DFT results

AsCaISr in #25, +0.5% biaxial strain in the (001) plane / r2SCAN / electron band mass: 0.31 m0
Al2O6SnSr in #155 / r2SCAN / theoretical Eg^dir: 1.075 eV
CaHfO6SnSr in #216 / r2SCAN (remark: doubtful) / hole conductivity effective mass (directional harmonic mean): 1.200 m0
alpha-silicon nitride, -1.5% biaxial strain in the (0001) plane / PET-OMAD-S+D3(BJ) (machine-learned potential) / cell volume per atom: 10.2 Å3/atom; vs measured: unstrained Si3N4 (P31c): volume 10.49 Å³/atom (diffraction)
gadolinium oxide in #191 / PBE / magnetization M: 2.80 μB/atom
rock-salt VC in Fm-3m / LDA / electronic density of states near the Fermi level (within about 0.2 eV): 0.540 states/eV per atom / mean Fermi velocity ⟨vF⟩: 4.810 10⁵ m/s
Ba2O6TiZr in #25 / PBEsol / ΔHf: -3.30 eV/atom
BaO6RuSrTi in #216 / PBEsol / magnetization M: 0.20 μB/atom